Computed values

compound & symmetry & method & static dielectric constant κ & expt. \\
\hline
Na₃BN₂ & P4₂/mnm & r2SCAN meta-GGA & 11.7 & - \\
Na2BaOsH6 & F-43m & r2SCAN meta-GGA & 11.5 & - \\
silver(I) cyanide (AgCN) & R3m & r2SCAN meta-GGA & 4.9 & static permittivity 5.6 (293 K) \\
CaZnS₄C₄N₄ & I-4 & r2SCAN meta-GGA & 5.5 & - \\
poyarkovite (Hg₃OCl) & - & r2SCAN meta-GGA & 19.2 & - \\
Au₃RbSe₂ & P-3m1 & r2SCAN+rVV10 & 9.3 & - \\
potassium metaarsenite (KAsO₂) & Ama2 & HSE06 hybrid DFT & 8.0 & - \\
holmium scandium oxide (HoScO₃) & Pnma & r2SCAN meta-GGA & 25.7 & HoScO3 (Pnma): static permittivity 32 (film, along b, microwave microscopy) \\
CsI₃Cl₂ & Amm2 & r2SCAN+rVV10 & 8.2 & - \\
TlNaSe & P4/nmm & r2SCAN meta-GGA & 21.9 & - \\
GaMg₂CaN₃ & Cm & r2SCAN meta-GGA & 19.5 & - \\
AgTlTe & Pnma & r2SCAN meta-GGA & 41.6 & - \\